Computed values

| formula | space group | system | theory | remark | ionization potential [eV] | expt. |
|---|---|---|---|---|---|---|
| wurtzite SZn(10-10) | P63mc, No. 186 | d_slab = 6.5 Å | revPBE+D3 | - | 5.9 | SZn (phase not stated): ionisation energy 7.5 eV (photothreshold) |
| O2Zr(010) | Pnma, No. 62 | d_slab = 4.0 Å | PBEsol | - | 7.4 | - |
| ClOV | Pmmn, No. 59 | sheet, 1 ML | PBE+U | - | 6.9 | - |
| 1T-HfS2 | P-3m1, No. 164 | sheet, 3-layer slab | PBE0@PBE | - | 7.2 | - |
| PtS2(001) | Pnnm, No. 58 | d_slab = 7.4 Å | revPBE | - | 4.9 | - |
| alpha-SeSn | - | sheet, 1 ML | PBE | - | 4.3 | SeSn (orthorhombic (GeS-type, Pnma)): ionisation energy 4.92 eV ((100) face, XPS secondary cut-off) |
| AlH3(11-20) | R-3c, No. 167 | d_slab = 9.0 Å | PBE+D3 | - | 6.6 | - |
| CLi(010) | Immm, No. 71 | d_slab = 12.1 Å | PBEsol | - | 6.2 | - |
| SSeSn | C2/m, No. 12 | sheet, 1 ML | LDA+SOC | - | 6.3 | - |
| rutile F2Mg(100) | - | d_slab = 4.7 Å | PBEsol+D3 | - | 9.1 | - |
| cubic ClCsO4(110) | - | d_slab = 5.7 Å | PBE0@PBE | doubtful: the cells may differ in a second way, such as a distortion that only some of them made, so their differences needn't come from the stated change | 8.7 | - |
| alpha-CsHF2 | I4/mcm | (100) surface, 15.3 Å film | LDA | - | 7.6 | - |
| AsGa3Sb2(100) | I-4m2, No. 119 | d_slab = 8.4 Å | HSE06 | - | 4.9 | - |
| ordered Ge0.5Si0.5O2(001) | P21, No. 4 | d_slab = 7.0 Å | PBEsol | - | 8.1 | - |
| GeSe2(110) | I-42d, No. 122 | d_slab = 15.0 Å | LDA | - | 6.3 | - |
| ordered Sn0.5Si0.5O2(010) | Cmmm, No. 65 | d_slab = 9.7 Å | HSE06@PBE | - | 8.3 | - |
| c-BN(110) | - | d_slab = 14.0 Å | PBEsol | - | 6.7 | - |
| Br2GeLa2 | R-3m, No. 166 | sheet, 1 ML | rev-vdW-DF2 | - | 4.9 | - |
| AlAs2Ga2Sb(11-20) | P3m1, No. 156 | d_slab = 8.3 Å | LDA | - | 5.0 | - |
| CuPt-ordered In0.5Ga0.5P(11-20) | R3m, No. 160 | d_slab = 6.1 Å | PBEsol | - | 5.4 | - |
| baddeleyite-type O2Ti(001) | - | d_slab = 9.9 Å | PBE | - | 7.6 | O2Ti (P42/mnm): ionisation energy 7.36 eV (single crystal, (001) face, photoelectron spectroscopy) |
| 1T-PtSe2 | P-3m1, No. 164 | sheet, 1 ML | r2SCAN | - | 6.0 | - |
| wurtzite GaAs | P63mc | (11-20) surface, 8.0 Å film | PBE+D4 | - | 5.2 | GaAs (F-43m): ionisation energy 5.47 eV (vacuum-cleaved surface) |
| Au2O4S | Fddd, No. 70 | sheet, 1 ML | r2SCAN+D3(BJ) | - | 6.0 | - |